At the GGA-PBEsol level, Cu2Mg2CsAs3 (space group Pmmm) (P = 1.5 GPa) shows a DOS within ~0.2 eV of EF of 0.429 states/eV per atom.
At the WC level, PbCoFe14 (space group Cmmm) shows a DOS within ~0.4 eV of EF of 0.947 states/eV per atom, an electron spin polarization in an energy window around EF of -1.90 % and a maximum site-projected spin moment of 2.303 μB.
At the GGA-PBEsol level, ZrMn6GaPb5 (space group P-6m2) (remark: not the ground state) shows a crystallographic density Dx of 11.19 g/cm^3, a mean nearest-neighbour (NN) spacing of 2.708 Å, a lattice parameter a of 5.403 Å, a length of lattice vector c of 8.963 Å and a Pb-site bond distance averaged over the first neighbor shell of 2.791 Å.
At the PET-OMat-S (machine-learned potential) level, Co5Pd4Fe4 (space group I4/m) shows a min. optical phonon freq. at Γ (imag. as negative) of 81.92 cm⁻¹.
According to r²SCAN, V3NbO10 (space group P1) has a d_max from V to its first coordination shell of 2.059 Å.
According to r²SCAN, PtPd3Ge4 (space group Pm) (+1.12% shear strain between [100] and [010]) has a DOS within ~0.2 eV of EF of 0.252 states/eV per atom, an energy relative to the unstrained structure of 0.466 meV atom⁻¹ and a shearing stress of 0.830 GPa.
At the r²SCAN level, Li14Mn2O9 (space group P-3) (+3% biaxial strain in the (0001) plane) shows a cell volume per atom of 10 Å^3/atom.
At the HSEsol level, In3AlP2Sb2 (space group Amm2) (remark: doubtful: it includes the strain energy of another functional's geometry) shows an energy relative to the Fmm2 ordering of 1.814 meV atom⁻¹.
At the LDA level, BiSnSbTe4 (space group P2_1/m) (at the lattice parameters of GeBiSbTe4) shows a calculated direct band gap of 0.236 eV.
At the r²SCAN level, SnCo2 (space group P6_3/mmc) (at the lattice parameters of Co2Ge) shows a net magnetization of 0.4 Bohr magnetons per atom. Experiment gives unstrained SnCo2 (P63/mmc) a saturation moment per atom of 0.2667 μB (polycrystal, 10 K, magnetometry).
According to PET-MAD-S 1.6+D3(BJ) (machine-learned potential), TiSn2S4Se2 (space group P3m1) has an enthalpy of formation of -0.8 eV atom⁻¹.
At the r²SCAN level, Ti2Ir2Co2CdGa (space group P-4m2) (on the lattice of Ti2Ir2Co2ZnGa) shows an isotropic aggregate VS of 2.471 km s⁻¹ and a θD from elastic constants of 349.0 K.